Computed values

1. Sc4Pt2In5 (space group P2/m, #10): DFT (r2SCAN) position of the reflectivity dip 410 nm, minimum reflectance of the dip 46 %
2. ScPt5B (space group P4/mmm, #123): DFT (r2SCAN) free-carrier plasma energy without interband screening 5.27 eV, smallest principal Drude plasma energy ħω_p 5.18 eV, energy of the lowest-lying plasmon 23.88 eV, total solar absorptance of an opaque surface 44 %, daylight transmittance of a 10 nm film 17 %, width of the hyperbolic frequency range 0.00 eV
3. Hg3FeO2F6 (space group R-3m, #166): r2SCAN+U+rVV10 net magnetic moment μ 0.48 μ_B/atom
4. Bi2Cu2O2SeS (space group P4mm): r2SCAN shifted to the HSE06 gap long-wavelength refractive index 3.21, high-frequency dielectric constant ε∞ 10.3, refractive index at 589 nm 3.77, birefringence in the long-wavelength limit 0.151, 589 nm birefringence 0.011, direct absorption edge (α = 1 μm⁻¹) 1.42 eV
5. K2BiPuO6 (space group Fm-3m, #225): r2SCAN+U magnitude of the spin contribution to the plutonium magnetic moment in the presence of SOC 1.32 μ_B
6. PtH2Cl6 (space group C2/c): r2SCAN+rVV10 electron effective mass 24.00 m_0
7. B2 CsAu: DFT (r2SCAN) volume per atom 39.0 Å^3/atom; vs experiment: volume 38.71 Å³/atom (diffraction)
8. NbAuZnAl (space group Pmmm): DFT (r2SCAN) Nb 4d projected DOS at the Fermi level (states/eV per Nb atom) 1.37, Au 5d projected DOS at the Fermi level (states/eV per Au atom) 0.21, Zn 3d projected DOS at the Fermi level (states/eV per Zn atom) 0.013, Al 3p projected DOS at the Fermi level (states/eV per Al atom) 0.12
9. Ba4CdRu3O12 (space group C2/m, #12): DFT (r2SCAN) effective DOS Nv (T = 300 K) 8.7e+20 per cm³, separation of the two highest valence bands in the VBM spin channel 0.34 eV, E_VBM − E_VBM(opposite spin) 0.02 eV
10. Ag2GaAlO4 (space group P-3m1, #164): r2SCAN + spin-orbit coupling valence-band spin-splitting energy 0.00 meV, valence-band spin-splitting strength αv 0.00 eV Å, magnitude of the conduction-band spin splitting 0.00 meV, spin-splitting coefficient α for conduction electrons 0.00 eV Å
11. ThNiSn (space group F-43m): DFT (r2SCAN) Bader partial charge averaged over Th sites 1.63 e, Bader partial charge averaged over Ni sites -0.95 e, Bader partial charge averaged over Sn sites -0.68 e
12. YNb2Ge2 (space group I4/mmm, #139): DFT (r2SCAN) volume per atom 19.6 Å^3/atom
13. MoNi3Pt2 (space group C2/m, #12): DFT (r2SCAN) net magnetic moment μ 0.19 μ_B/atom
14. Yb2ZnOsO6 (space group C2/m, #12): DFT (r2SCAN) calculated band gap 0.00 eV
15. Rb3Sm3ZrSe8 (space group R-3m): r2SCAN+rVV10 shifted to the HSE06 gap (remark: 4f levels left out) calculated energy difference ΔE (absorption onset minus band gap) 0.28 eV, direct absorption edge (α = 10 μm⁻¹) 3.00 eV, absorption coefficient at 589 nm from direct transitions 0.00 per μm, maximum theoretical PV efficiency for a 0.5-micrometer-thick absorber (direct absorption only) 12.2 %
16. PdZr6N4 (space group Cmcm, #63): DFT (r2SCAN) bare plasma frequency ωpl 3.03 eV, vF,rms 3.62 ×10⁵ m/s, ρ·λ 21.5 ×10⁻¹⁶ Ω m², minimum plasma frequency 2.41 eV, plasma frequency along the direction where it is highest 3.49 eV, resistivity scaling figure of merit ρλ for the best axis 16.5 ×10⁻¹⁶ Ω m²